First-principles data

EuSrAsI (R3m), (11-20) surface, 8.9 Å film | HSE06 | largest single-site spin moment (m_max) 6.751 μB
monoclinic CrPSe4 (C2/m, monoclinic), 2D sheet, 1-layer-thick film | HSE06 | largest single-site spin moment (m_max) 3.147 μB
ordered Ge0.5Si0.5CrSe3, 2D sheet | PBEsol | largest single-site spin moment (m_max) 2.813 μB
PbMnCl2I2 (P2/m), sheet, 1 layer | PBE | largest single-site spin moment (m_max) 4.382 μB
NiAs-type CrTe (11-20) surface, film thickness 4.0 Å | HSE06 | largest single-site spin moment (m_max) 3.889 μB
monoclinic ordered Si1.5Ge1.5N4 (Pm, monoclinic), substitutional Bi impurity at the Ge site (Bi_Ge) (site 1 of 3), 1-in-6 replacement | r²SCAN | largest single-site spin moment (m_max) 0.205 μB
monoclinic S4SnV (P2/m, monoclinic) | HSE06 | largest single-site spin moment (m_max) 1.141 μB
vacancy-ordered double perovskite Cs2SnBr6 (Fm-3m), neutral Cs vacancy, 36-atom cell | PBE | largest single-site spin moment (m_max) 0.049 μB
orthorhombic Cl4CoLi2 (Cmmm, orthorhombic) | PBE | largest single-site spin moment (m_max) 2.463 μB; vs experiment: ordered moment 2.1 μB (for Co, 1.5 K, zero-field neutron powder diffraction)
cubic Cs2F6FeTl (Fm-3m, cubic) | LDA | largest single-site spin moment (m_max) 4.078 μB
monoclinic CdMnO7V2 (C2, monoclinic) | HSE06 | largest single-site spin moment (m_max) 4.135 μB
rhombohedral Cr2S3 (R-3, rhombohedral) | SCAN | largest single-site spin moment (m_max) 2.752 μB; vs experiment: ordered moment 1.36 μB (β, for Cr, 4.2 K, Cr II site)
rhombohedral MnS3Sb (R-3, rhombohedral) | r2SCAN+rVV10 | largest single-site spin moment (m_max) 3.018 μB
tetragonal GeO6Pb2Zr (I4mm, tetragonal), substitutional N impurity at the O site (N_O) (site 3 of 3), 8.33% N substitution | PBEsol (remark: doubtful) | largest single-site spin moment (m_max) 0.261 μB
rhombohedral As2MnNiO6 (R3m, rhombohedral) | WC | largest single-site spin moment (m_max) 2.542 μB
Co2TiSnO6 (R3) | HSE06 | largest single-site spin moment (m_max) 2.635 μB
monoclinic Ca2MnO8Ti2 (C2/m, monoclinic) | PBE+U | largest single-site spin moment (m_max) 3.060 μB
AsVO4 (Cmcm) | LDA | largest single-site spin moment (m_max) 1.999 μB
CdCl2-type Cl2Ni | WC | largest single-site spin moment (m_max) 1.457 μB; vs experiment: ordered moment 2.11 μB (CdCl2 type, for Ni)
monoclinic Hf3O8V (C2/m, monoclinic) | PBEsol | largest single-site spin moment (m_max) 0.809 μB
rhombohedral Br3Ti (R-3, rhombohedral), 2D sheet, number of layers: 2 | HSE06 | largest single-site spin moment (m_max) 0.859 μB
orthorhombic Cl2CrO2V (Pmm2, orthorhombic) | PBEsol+U | largest single-site spin moment (m_max) 2.569 μB
rhombohedral Ni3O8SiTiZn (R3m, rhombohedral) | PBE+U | largest single-site spin moment (m_max) 1.790 μB
Cs2MnS2 (Ibam) | PBEsol | largest single-site spin moment (m_max) 4.155 μB